We ran GFN1-xTB (tight binding) on BeSe in P-3m1, trigonal and found that its volume is 19.2 Å³/atom.
When Y<sub>4</sub>Sb<sub>2</sub>S<sub>3</sub> in P-3m1, trigonal (fixed Bi<sub>4</sub>Sb<sub>2</sub>S<sub>3</sub> cell) is calculated with r2SCAN+D3(BJ) (remark: without LO-TO splitting), the top optical phonon is 254 cm-1.
Experimentally, Ge (Fd-3m) has a volume of 22.63 Å³/atom (298 K, diffraction). We ran Tersoff (force field) on hexagonal-diamond Ge in P6<sub>3</sub>/mmc, hexagonal and found that its volume is 22.6 Å³/atom.
We ran LDA+U on CsErS<sub>2</sub> in R-3m, rhombohedral (under biaxial strain of +2.4% in the (0001) plane) and found that its largest spin moment on one atom is 2.908 μB.